Q: What does DFT (PBEsol) give for cubic ZnO2 (uniaxial strain ∥ [111]: +3%)?
A: The volume is 10 Å³/atom.

Task: estimate the hybrid DFT (HSE06) result for tetragonal Ag2CaSi2 [I4/mmm] (+2.4% (100) biaxial strain, out-of-plane dimension fixed).
Answer: density of states within about 0.2 eV of the Fermi level 0.255 states/eV per atom, energy relative to the unstrained cell 12.95 meV/atom and mean in-plane stress, positive in tension 4.155 GPa

Q: What does rev-vdW-DF2 give for α-GeS?
A: The mean electron mass is 0.26 m_e.

Task: estimate the vdW-DF-C09 result for Ga3BPAs2Sb [P1].
Answer: mean electron mass 0.18 m_e

Q: What does DFT (PBEsol) give for kesterite ZnCu2SiS4 [I-4]?
A: The volume is 18 Å³/atom.
Experiment gives ZnCu2SiS4 (Pmn21) a volume of 18.26 Å³/atom (296 K, diffraction).

Q: What does SOGGA give for L12 GaFe3 [Pm-3m] (↑↑↓ spin order)?
A: The density of states within about 0.2 eV of the Fermi level is 1.221 states/eV per atom, the mean Fermi velocity is 1.830 10⁵ m/s, the spin polarisation near the Fermi level is 5.82 %, the largest spin moment on one atom is 1.914 μB and the energy relative to the parallel start is 237.5 meV per Fe atom.
When GaFe3 (Fm-3m) is measured, the ordered moment is 2.5 μB (for Fe).

Q: What does DFT (r2SCAN) give for tetragonal ZrBaO3 [I4/mcm]?
A: The elastic constant C11 is 275.5 GPa, the elastic constant C12 is 93.88 GPa, the elastic constant C13 is 93.65 GPa and the elastic constant C33 is 318.1 GPa.

Q: What does MACE-MPA-0 (machine-learned potential) give for monoclinic Zn2Ge2As3P [C2]?
A: The energy of formation is -0.2 eV/atom.

Q: What does revTPSS give for rhombohedral WPtSe4 [R-3m]?
A: The computed band gap is 0.0 eV.

Task: estimate the DFT (r2SCAN) result for V3Cr3Ge2 [R32] (-0.8% biaxial strain in the (0001) plane).
Answer: volume 12 Å³/atom

Task: estimate the vdW-DF result for tetragonal Ir4MnLu2As3 [P-4m2] (remark: not the ground state).
Answer: density of states within about 0.2 eV of the Fermi level 0.503 states/eV per atom, spin polarisation near the Fermi level -0.99 % and largest spin moment on one atom 2.167 μB

Task: estimate the PET-OMat-S (machine-learned potential) result for orthorhombic NbCa3N3 [Cmcm].
Answer: lowest optical phonon at the zone centre (negative if imaginary) 41.48 cm⁻¹